DFT results

Calculations on tetragonal potassium carbide (K₂C₂) (I4₁/acd) with DD-r²SCANH yield a calculated band gap of 6.64 eV.
Calculations on neltnerite (CaMn₆SiO₁₂) with r²SCAN+U yield a volume of 10.7 Å³ per atom. Experiment gives CaMn6SiO12 (I41/acd) a volume of 10.52 Å³/atom (diffraction).
Calculations on hexagonal GdPtCu₃Be (P6̄m2) with r2SCAN yield a formation energy of -0.34 eV per atom.
With HSE06, we obtain for tetragonal SrCaS₂ (P4/mmm) a calculated band gap of 3.44 eV.
With PBEsol, we obtain for orthorhombic CsBiHf₂O₆ (Pmc2₁) a formation energy of -2.65 eV per atom.
Calculations on cubic RbPaS₃ (Pm3̄m) with r²SCAN, from the elastic constants yield a longitudinal sound speed of a polycrystal of 4.88 km/s, a shear sound speed of a polycrystal of 2.67 km/s and a Debye temperature from the elastic constants of 279 K.
With r2SCAN, we obtain for rhombohedral aluminum azide (Al(N₃)₃) (R3̄) a volume of 20.2 Å³ per atom.
Calculations on orthorhombic sodium tetrafluoroborate (NaBF₄) (C222₁) with PBE yield a magnetic moment of 0.00 μB per atom.
With r2SCAN, we obtain for rhombohedral Mn₂FeCrO₆ (R3) a largest atomic moment of 3.78 μB, a magnetisation of 0.00 T and a lead of parallel spins over the best other order of -165 meV per magnetic atom.
With r²SCAN+U, we obtain for VSbOF5 (I4mm) a largest atomic moment of 0.72 μB, a magnetisation of 0.07 T and a lead of parallel spins over the best other order of 0.0 meV per magnetic atom.
Calculations on rhombohedral NiVF₆ (R3̄) with r²SCAN+U yield a density of 3.87 g/cm³ and an energy above competing phases of -20 meV/atom.
With r²SCAN+rVV10, we obtain for tetragonal germanium phosphide (GeP) (I4mm) a magnetic moment of 0.00 μB per atom.
With r2SCAN, we obtain for orthorhombic MgAlPS (Pmc2₁) a volume of 21.6 Å³ per atom.
With PBE, we obtain for cubic vanadium (V) (Pm3̄n) (spin polarisation off) a density of 6.17 g/cm³, a cohesive energy of 5.34 eV/atom and a states at Fermi level of 1.14 per eV per atom. As measured, V (Im-3m) has a cohesive energy of 123 kcal/mol (298 K). As measured, V (bcc, Im-3m) has a density of 6.11 g/cm³.
Calculations on Ca2(O2)3 (R-3c) with r2SCAN (remark: the magnetic order is undecided) yield a largest atomic moment of 0.23 μB, a magnetisation of 0.24 T, a size of the spin polarisation at Fermi level of 100 % and a lead of parallel spins over the best other order of 3 meV per magnetic atom.
Calculations on orthorhombic CsKMn₃Al₂O₉ (Cmcm) with r²SCAN+U (remark: the magnetic order is undecided) yield a magnetic moment of 0.00 μB per atom.